Computed values

Calculations on a (110)-oriented Pt3PdNi4 surface (P4mm, #99) (film 9.5 angstroms in thickness) with HSE (remark: doubtful) yield a work function Φ of 4.81 eV.

Calculations on a (11-20)-oriented InCdTiCl6 surface (P312, #149) (film 13.2 angstroms in thickness) with r²SCAN yield a net spin moment of 0.11 μB/atom.

With HSE, we obtain for a Pb_Sn center in Sc6AlSn (P4/mmm, #123) (1 in every 4 substituted) a density of states N(E) averaged over approximately EF ± 0.4 eV of 1.229 states/eV per atom.

Calculations on MgAg3Zn3 (P6_3/m, #176) with optPBE-vdW yield a density of states N(E) averaged over approximately EF ± 0.4 eV of 0.268 states/eV per atom.

Calculations on a (110)-oriented WFe5Al4 surface (P4/mmm, #123) (film 8.1 angstroms in thickness) with PET-OMat-S (machine-learned potential) yield a surface energy of 2.07 J m-2.

With WC, we obtain for the (010) surface of AlBiS2 (P2/c) (10.5 Å film) a density of states N(E) averaged over approximately EF ± 0.2 eV of 0.103 states/eV per atom.

Calculations on PdSi (P4/nmm, #129) with r²SCAN+rVV10 yield an atomic volume of 14.1 A^3/atom. In the lab, PdSi (Pnma) shows a volume of 14.65 Å³/atom (diffraction).

Calculations on Sc3AlTe6 (R-3, #148) with GGA-PBEsol yield an atomic volume of 27.4 A^3/atom.

Calculations on a neutral Nb_Co center in NbRhCo4 (F-43m, #216) (24-atom simulation cell) with PBEsol+DMFT yield a highest long-lived on-site d-electron moment in the paramagnetic (PM) phase of 0.656 μB and a highest instantaneous on-site magnetic moment of the d electrons of 1.748 μB.

With HSE, we obtain for La2PdAgGe2 (P-6m2, #187) a density of states N(E) averaged over approximately EF ± 0.2 eV of 0.349 states/eV per atom.

With N12, we obtain for a (100)-oriented KNOF2 surface (Pnma, #62) (film 13.8 angstroms in thickness) an ionization energy of 6.92 eV.

Calculations on Cr8Ru (I4/mmm, #139) with MACE-MPA-0 (machine-learned potential) yield an atomic volume of 12.0 A^3/atom.